First-principles data

| formula | symmetry | system | functional | remark | top optical phonon [cm-1] | experimental value |
|---|---|---|---|---|---|---|
| Y2ScAlN4 | Pmmm | - | vdW-DF3-opt2 | without LO-TO splitting | 659 | - |
| carbon diselenide | Cmce | under 4.5 GPa pressure | r²SCAN+D3(BJ) | without LO-TO splitting | 1311 | - |
| MoSSe | P21/m | in the SnSSe lattice | rVV10 | without LO-TO splitting | 257 | MoSSe (P3m1): highest zone-centre phonon 442 cm⁻¹ (film, 1 layer, 10 K, Raman) |
| InGaY2N4 | R3m | uniaxial strain ∥ [11-20]: +1.2% | PBEsol | without LO-TO splitting | 643 | - |